{"formula": "IrB", "sg": "P-6m2", "xc": "the RPA on formation and cohesion (on r2SCAN's orbitals)", "RPA cohesive energy [eV atom⁻¹]": 6.57, "formation energy in the random phase approximation [eV atom⁻¹]": -0.146}
{"formula": "PtVO4", "sg": "Cmmm", "xc": "r²SCAN", "largest atomic magnetic moment [Bohr magnetons]": 0.80, "spontaneous magnetization [T]": 0.00, "energy advantage of parallel spin alignment over the best alternative arrangement [meV per magnetic atom]": -19}
{"formula": "Ag2MnSiSe4", "sg": "Pmn2_1", "xc": "HSE", "calculated band gap [eV]": 1.96}
{"formula": "6H-BaFeO3", "sg": "P63/mmc", "xc": "r2SCAN+U", "ρ_calc [g/cm3]": 6.24, "signed distance to the hull of all other phases (positive above) [meV atom⁻¹]": 21, "total DOS at the Fermi energy [per eV per atom]": 0.21, "measured": "BaFeO3 (perovskite type): density = 6.303 g/cm³ (X-ray cell volume)"}
{"formula": "Sc3NiGe2", "sg": "Pnma", "xc": "r²SCAN", "ρ_calc [g/cm3]": 5.05, "signed distance to the hull of all other phases (positive above) [meV atom⁻¹]": 18, "crystal binding energy relative to isolated atoms [eV atom⁻¹]": 4.93, "total DOS at the Fermi energy [per eV per atom]": 0.51}
{"formula": "BiGeTe3", "sg": "P-31m", "xc": "r2SCAN+D4", "magnetic moment per atom [μB/atom]": 0.00}
{"formula": "TiMn2Ga5", "sg": "I4/mmm", "case": "(101) slab", "xc": "r²SCAN", "WF [eV]": 4.37}
{"formula": "Zr3Mn2Ga6", "sg": "Pmmn", "case": "(100) slab", "xc": "r²SCAN", "surface energy per unit area [J/m²]": 1.65}
{"formula": "SiTe2", "sg": "P21/c", "xc": "r2SCAN+rVV10", "calculated band gap [eV]": 0.96}
{"formula": "CuIn3P2S2", "sg": "P-4m2", "xc": "r2SCAN+rVV10", "K0 [GPa]": 73}
{"formula": "K2SeO4", "sg": "Pnma", "xc": "r²SCAN", "V/N [Å3/atom]": 16.9, "measured": "volume = 17.19 Å³/atom (diffraction)"}
{"formula": "Sc5As4Te", "sg": "P63/mmc", "xc": "r²SCAN", "V/N [Å3/atom]": 21.4}
{"formula": "SrHfO3", "sg": "Pnma", "xc": "G₀W₀@r2SCAN", "calculated minimum direct gap minus fundamental gap from G0W0, excluding exciton binding [eV]": 0.04}
{"formula": "antiperovskite K3OBr", "xc": "r²SCAN", "ρ_calc [g/cm3]": 2.53, "signed distance to the hull of all other phases (positive above) [meV atom⁻¹]": 2, "crystal binding energy relative to isolated atoms [eV atom⁻¹]": 2.85}
{"formula": "rhombohedral Cu9S5", "xc": "GGA-PBEsol", "ρ_calc [g/cm3]": 6.09, "signed distance to the hull of all other phases (positive above) [meV atom⁻¹]": 75, "total DOS at the Fermi energy [per eV per atom]": 0.32, "measured": "Cu9S5 (digenite, Fm-3m): density = 5.6 g/cm³"}
{"formula": "PdAu2", "sg": "P-3m1", "xc": "r²SCAN", "K0 [GPa]": 164}
{"formula": "ordered Cd0.5Zn0.5SiAs2", "sg": "I-4", "xc": "DD-RSH-CAM with spin-orbit coupling", "calculated energy by which the lowest direct gap exceeds the band gap with the DD-RSH-CAM functional [eV]": 0.00}
{"formula": "ZnCrF5", "sg": "C2/c", "case": "double counting: following, bands: r2scan, kelvin: 600", "xc": "r2SCAN+DMFT at 600 K", "magnetic-ion contribution to the states at the poorer edge of that gap [%]": 87}
{"formula": "Zn2Mn3O8", "sg": "P6_3mc", "xc": "HSE", "remark": "the magnetic order is undecided", "magnetic moment per atom [μB/atom]": 0.69}
{"formula": "Ba2CdTe3", "sg": "Pnma", "xc": "HSE", "calculated band gap [eV]": 2.17}
{"formula": "ordered Sc0.25Ga0.75N", "sg": "Cm", "xc": "r²SCAN", "V/N [Å3/atom]": 12.1}
{"formula": "BiInO3", "sg": "Pna2_1", "xc": "r²SCAN", "V/N [Å3/atom]": 14.2, "measured": "volume = 13.99 Å³/atom (diffraction)"}
{"formula": "Pr12Ni6Tl", "sg": "Im-3", "case": "(110) slab, non-spin-polarized", "xc": "r²SCAN", "surface energy per unit area [J/m²]": 0.96}
{"formula": "W2FeB2", "sg": "P4/mbm", "xc": "PBEsol with spin-orbit coupling, self-consistent", "self-consistent PBEsol magnetocrystalline anisotropy constant K [MJ/m³]": -3.11, "E_MCA per magnetic atom (self-consistent PBEsol+SOC) [meV]": -1.02}
{"formula": "ThMgC", "sg": "P4/nmm", "case": "(111) slab", "xc": "r²SCAN", "WF [eV]": 2.72}
{"formula": "MgCdS2", "sg": "P-4m2", "xc": "the RPA on the bulk modulus (on r2SCAN's orbitals)", "bulk modulus K calculated within the RPA [GPa]": 63}
{"formula": "ZnInSbTe", "sg": "R3m", "xc": "GW (G₀W₀@HSE06)", "calculated band gap [eV]": 1.30}
{"formula": "CeYRh4", "sg": "F-43m", "case": "compare: mixture", "xc": "RPBE against the same mixture relaxed again", "RPBE energy relative to the mixture of competing phases [meV atom⁻¹]": 24}
{"formula": "Sc2SiSe", "sg": "Cmcm", "xc": "r2SCAN+rVV10", "negative of the reaction energy for O2 uptake [eV per molecule]": 11.33, "first-step gravimetric O2 capacity [%]": 2.0}
{"formula": "Tl3OCl", "sg": "P6_3/mmc", "xc": "r2SCAN+rVV10", "modulus of rigidity [GPa]": 8, "modulus of elasticity in tension [GPa]": 22}
{"formula": "Ta4Fe2N", "sg": "Fd-3m", "xc": "r²SCAN", "ρ_calc [g/cm3]": 14.36, "signed distance to the hull of all other phases (positive above) [meV atom⁻¹]": -30, "crystal binding energy relative to isolated atoms [eV atom⁻¹]": 7.09, "total DOS at the Fermi energy [per eV per atom]": 0.42}
{"formula": "Mg2Ni9O13", "sg": "Cm", "xc": "r²SCAN", "remark": "the magnetic order is undecided", "largest atomic magnetic moment [Bohr magnetons]": 1.63, "spontaneous magnetization [T]": 0.00, "absolute value of the spin polarization at EF [%]": 56, "energy advantage of parallel spin alignment over the best alternative arrangement [meV per magnetic atom]": -42}